Calculated properties

Within DFT-r2SCAN, Fe9Pd9Pt8 (P4/m) is found to have a self-consistent r2SCAN anisotropy field of 9.3 T, a magnetic hardness parameter κ (self-consistent r2SCAN) of 2.05, an upper bound on (BH)_max from self-consistent r2SCAN of 241 kJ/m³ and a r2SCAN saturation magnetization μ_0M_s of 1.10 T.
BaAuGaSe3 (Fdd2) was studied in DFT-r2SCAN, where its total magnetic moment per atom equals 0.00 μ_B/atom.
MnAl3Ge (Pmm2) was studied in DFT-r2SCAN, where its mean atomic volume equals 16.4 A^3/atom.
Within DFT-r2SCAN, Ta7C (P-1) is found to have a mean atomic volume of 16.6 A^3/atom.
Within DFT-r2SCAN, the (110) surface of TiFeIrSi (F-43m) is found to have a workfunction of 4.49 eV.
Within DFT-r2SCAN, Li7Nb2O9 (P-1) is found to have a ΔHf of -2.46 eV/atom.
Within r²SCAN+rVV10, wurtzite cadmium telluride is found to have a theoretical Eg^dir of 1.21 eV. In the lab, CdTe (P63mc) shows a band gap of 1.47 eV (film, UV-Vis absorption).
Within DFT-r2SCAN, CaPtAl2 (Cmcm) is found to have a total magnetic moment per atom of 0.00 μ_B/atom.